At the HSE06+D3 level, carbon diselenide [#136] (remark: doubtful) shows a hole effective mass mh* harmonically averaged over directions of 0.923 mₑ.

According to PET-OMAD-S+D3(BJ) (machine-learned potential), arsenic triselenide [#12] (at 1.5 gigapascals) has a mean atomic volume of 20.7 Å^3/atom. In experiments on As2Se3 (C2/m) at ambient pressure, the volume is 23.13 Å³/atom (diffraction).

According to PET-OMAD-S (machine-learned potential), Zr5MoSi4 [#83] has an incompressibility of 139 GPa.

According to r2SCAN, Eu3SnZnTe5 [#160] ((0001) in-plane biaxial strain of +3%, no out-of-plane cell relaxation) (remark: doubtful: the average over energy may be far from the value at the Fermi level itself, and can even change the other way) has an electronic density of states near the Fermi level (within about 0.2 eV) of 1.212 states/eV per atom and a degree of spin polarisation around EF of 94.65 %.

According to LDA, ScAgIn2 [#225] has a mean atomic volume of 19.7 Å^3/atom.

At the PBEsol+DMFT level, MoFe2Ni5 [#139] shows a largest lasting magnetic moment of any d shell in the paramagnetic regime of 1.730 Bohr magnetons and a largest equal-time local magnetic moment of any d shell of 2.292 Bohr magnetons.

At the TPSS level, A15 Nb3Pt [Pm-3n] shows an electronic density of states near the Fermi level (within about 0.2 eV) of 1.316 states/eV per atom.

According to r2SCAN, YZnAl [#194] (fixed YZnSn cell) has an electronic density of states near the Fermi level (within about 0.4 eV) of 0.601 states/eV per atom.

At the HSE06 level, Sn4Si7C [#6] shows a calculated E_gap of 0.00 eV.

At the PET-OMat-S (machine-learned potential) level, KTlZn2P2 [#164] (fixed RbTlZn2P2 cell) shows a G_Hill of 18.71 GPa, a Hill-averaged Young's modulus of 47.23 GPa, a C11 of 95.06 GPa, a C12 of 30.40 GPa, a C13 of 11.94 GPa and a C33 of 37.34 GPa.

According to r2SCAN, MgZnHg2SeTe3 [#6] has an energy relative to the Pmm2 ordering of -4.890 meV per atom.

According to rVV10, COSe [#160] (under biaxial strain of +1.5% in the (10-10) plane) has a strain energy Es of 0.765 meV per atom and a mean in-plane stress σ∥ (positive = tensile) of 0.343 GPa.

According to AM05, tetragonal calcium titanate [#140] ([110] axis strained uniaxially by -0.75%) (remark: doubtful) has a hole effective mass mh* harmonically averaged over directions of 1.849 mₑ.

At the r2SCAN level, Al4GeO4 [#36] shows a mean atomic volume of 15.5 Å^3/atom.

At the MACE-MPA-0 (machine-learned potential) level, Ta5TiGa2C2 [#38] shows a mean atomic volume of 14.5 Å^3/atom.

According to PBEsol, Co9AgCu2 [#2] (under biaxial strain of -0.5% in the (001) plane) has a lattice constant a of 4.318 angstrom, a b-axis length of 6.608 angstrom, a lattice constant c of 9.728 angstrom, a theoretical density of 9.576 g/cm³, an avg. NN distance rNN of 2.428 angstrom and a minimum distance from Ag to its nearest neighbors of 2.530 angstrom.

At the r2SCAN level, LaWO4 [#65] shows a theoretical density of 7.409 g/cm³, an avg. NN distance rNN of 2.025 angstrom, a lattice constant a of 7.165 angstrom, a b-axis length of 7.196 angstrom, a lattice constant c of 3.362 angstrom and an average La-site bond length (6 nearest neighbors) of 2.397 angstrom.

At the PBEsol+DMFT level, Pt2Cu2Mn [#166] (remark: not the ground state) shows a largest lasting magnetic moment of any d shell in the paramagnetic regime of 3.660 Bohr magnetons and a largest equal-time local magnetic moment of any d shell of 3.795 Bohr magnetons.

According to rev-vdW-DF2, InGa2TeSe2 [P3m1] (at 1.5 GPa) has a mean atomic volume of 27.1 Å^3/atom.

According to MACE-MPA-0 (machine-learned potential), TaNiCo4 [#216] has a G_Hill of 93.68 GPa, a Hill-averaged Young's modulus of 250.2 GPa, a C11 of 370.1 GPa, a C12 of 194.4 GPa, a C44 of 97.81 GPa and a Voigt-Reuss-Hill Poisson ratio ν_VRH of 0.335.

At the LDA level, Pb2SeTe [#74] shows an enthalpy of formation of -0.46 eV atom⁻¹.

At the BEEF-vdW level, Ti2NbPt3 [#38] (remark: doubtful: it includes the strain energy of another functional's geometry) shows an enthalpy of formation of -0.47 eV atom⁻¹.

According to r2SCAN+rVV10, ZrVS3Se [#6] has a mean atomic volume of 21.0 Å^3/atom.

At the PBEsol level, LaAu2Li2 [#139] (under biaxial strain of +1.6% in the (001) plane) shows a mean atomic volume of 20.9 Å^3/atom.